{"compound": "ordered Mg0.5Zn0.5O", "space_group": "P4/mmm", "system": "-3% [110] uniaxial strain", "method": "DFT (PBEsol)", "static ε_r": 17.0}
{"compound": "ordered In0.5Ga0.5P0.5As0.5", "space_group": "Cm", "system": "ε_biax = -3% in the (001) plane", "method": "PET-OMat-S (machine-learned potential)", "volume [A^3/atom]": 24.1}
{"compound": "hcp cobalt", "space_group": "P63/mmc", "method": "DFT-LDA", "total magnetic moment per atom [μB per atom]": 1.54, "measured": "saturation moment per atom 1.7 μB (bulk)"}
{"compound": "zinc germanium nitride (ZnGeN2)", "space_group": "P21/c", "system": "ε_biax = +0.75% in the (001) plane", "method": "MACE-MPA-0 (machine-learned potential)", "E_strained − E_unstrained [meV per atom]": 1.157, "direction-averaged in-plane stress σ_ip (positive for tension) [GPa]": 1.967}
{"compound": "BiCuH4", "space_group": "Cmmm", "method": "DFT (r2SCAN)", "DOS within ~0.2 eV of E_F [states/eV per atom]": 0.169}
{"compound": "GeIn2S2Te2", "space_group": "I-4m2", "method": "DFT-LDA", "remark": "doubtful", "DOS within ~0.2 eV of E_F [states/eV per atom]": 0.315}
{"compound": "CsCl-type thallium(I) chloride", "method": "DFT (PBEsol)", "formation energy per atom [eV/atom]": -0.96, "measured": "formation enthalpy -204 kJ/mol, or -1.06 eV/atom (CsCl type)"}
{"compound": "ordered W0.75Mo0.25S2", "space_group": "Imm2", "system": "ε_biax = +1.5% in the (010) plane", "method": "GFN1-xTB (tight binding)", "average electron effective mass [mₑ]": 0.72}
{"compound": "lutetium tantalate (LuTaO4)", "space_group": "P-4m2", "system": "external pressure of 12 GPa", "method": "GW (G₀W₀@PBE)", "remark": "doubtful", "computed E_g^dir [eV]": 2.215}
{"compound": "C14 Zn2Ti", "space_group": "P63/mmc", "system": "ε_biax = +3% in the (0001) plane", "method": "SCAN", "remark": "doubtful", "DOS within ~0.4 eV of E_F [states/eV per atom]": 1.053}
{"compound": "Ge3NbSe8", "space_group": "Pm-3m", "system": "external pressure of 4.5 GPa", "method": "PET-OMat-S (machine-learned potential)", "volume [A^3/atom]": 21.9}
{"compound": "wurtzite aluminum arsenide", "space_group": "P63mc", "system": "at the lattice parameters of GaAs", "method": "DFT (PBE)", "lowest q = 0 optical phonon frequency ν_opt (minus sign if imaginary) [cm⁻¹]": 71.65}
{"compound": "CoMoSi", "space_group": "P-62m", "system": "at the lattice parameters of MoCoGe", "method": "DFT (PBE)", "total magnetic moment per atom [μB per atom]": 0.42}
{"compound": "6H-silicon carbide", "method": "PET-MAD-S 1.6 (machine-learned potential)", "volume [A^3/atom]": 10.4, "measured": "volume 10.36 Å³/atom (6-layer polytype, diffraction)"}
{"compound": "famatinite-type Ga0.75Al0.25As", "system": "ε_biax = +0.5% in the (100) plane", "method": "PET-OMat-S (machine-learned potential)", "volume [A^3/atom]": 23.9}
{"compound": "ZrTi3O8", "space_group": "Cm", "system": "+0.8% biaxial strain in the (100) plane", "method": "r²SCAN+D3(BJ)-ATM", "remark": "doubtful", "average electron effective mass [mₑ]": 2.28}